Computed values

Au1 Lu1 O2 (R3̄m) (temperature: 300) was studied in r²SCAN, where its maximum directional lattice thermal conductivity at room temperature from the Boltzmann transport equation with r2SCAN equals 7.88 W/m-K, its direction-averaged phonon thermal conductivity of the isotopically pure crystal at room temperature from the Boltzmann transport equation with r2SCAN equals 7.10 W/m-K, its four-phonon (4ph) share of scattering among the phonons responsible for heat transport at room temperature from the Peierls–Boltzmann equation in r2SCAN equals 24.1 %, its MFP below which phonons contribute 50% of κ_lat at room temperature (r²SCAN, BTE) equals 18.4 nm, its a-axis lattice thermal conductivity at room temperature (r2SCAN, phonon BTE) equals 7.88 W/m-K and its b-axis κl at room temperature obtained by solving the BTE with the r²SCAN functional equals 7.88 W/m-K.

Within r²SCAN, Nb2Si3As (P4mm) is found to have a magnetization M of 0.00 Bohr magnetons per atom.

Within r²SCAN, O6 Sn1 Sr1 Ti2 (Amm2) is found to have a heat of formation of -2.97 eV atom⁻¹.

Within r²SCAN, Mg1 O4 Sb2 (P4₂/mbc) is found to have a volume of 15.4 Å3/atom.

Ga1 Ge1 Se1 (P3̄m1) was studied in r2SCAN+D4, where its shear modulus equals 23 GPa and its Young modulus equals 58 GPa.

Within HSE06, Ag3 Cu1 Mg4 Sb4 (Cc) (temperature: 300) (remark: k-mesh untested) is found to have a HSE06 BTE lattice thermal conductivity κL in the best-conducting direction at room temperature of 0.69 W/m-K, an average isotopically pure lattice thermal conductivity at room temperature (BTE, HSE06) of 0.68 W/m-K, a phonon thermal conductivity along a at room temperature from the BTE with HSE06 force constants of 0.68 W/m-K, a phononic thermal conductivity κph parallel to the crystallographic b axis at room temperature from the BTE at the HSE06 level of 0.69 W/m-K and a κL along c at room temperature (HSE06, phonon BTE) of 0.67 W/m-K.

Within HSEsol, Ca1 Lu2 O4 (Fd3̄m) is found to have a volume of 14.7 Å3/atom. Experimentally, Ca1 Lu2 O4 (Pnma) has a volume of 13.29 Å³/atom (diffraction).

AlSi2As (R3m) was studied in time-dependent r2SCAN, where its main EELS peak energy (TDDFT) equals 16.4 eV.

Within r²SCAN, Be3 Te4 Zn1 (C2) is found to have a crystal density of 5.21 g/cc, an energy above the convex hull of competing phases of 8 meV atom⁻¹ and a cohesive energy of the solid of 3.23 eV atom⁻¹.

Ge4 O4 Se4 Si1 Te2 (I4̄) was studied in r²SCAN, where its shear modulus equals 10 GPa and its Young modulus equals 24 GPa.

Within r²SCAN, a Lu1 Nd1 O6 Sc2(010) slab (Pmn2₁) is found to have a γ_surf of 1.39 J/m2.

Ge1 Mg1 Pt1 (Pnma) was studied in r²SCAN, where its volume equals 17.0 Å3/atom.

Ag2 Cd1 S1 Si1 Te3 (Cm) was studied in phonons at Γ and the response to a field (r2SCAN+rVV10), where its DC dielectric constant specified in the AMSET settings equals 11.2 and its effective polar-mode energy Epo equals 19 meV.

Cs4 Ga2 Sn1 Te8 Zn1 (Cc) was studied in r²SCAN, where its volume equals 41.2 Å3/atom.

Ge1 Hg2 Se4 (I4̄2m) was studied in r2SCAN+rVV10, where its crystal density equals 6.73 g/cc, its energy above the convex hull of competing phases equals 20 meV atom⁻¹ and its cohesive energy of the solid equals 2.59 eV atom⁻¹. In the lab, Ge1 Hg2 Se4 (low-temperature tetragonal, I-4) shows a density of 7.241 g/cm³ (150 K, calculated from lattice parameters, X-ray).

Within r²SCAN, Ca1 Ge2 Ru1 Tc1 (I4̄m2) is found to have a shear modulus of 43 GPa and a Young modulus of 114 GPa.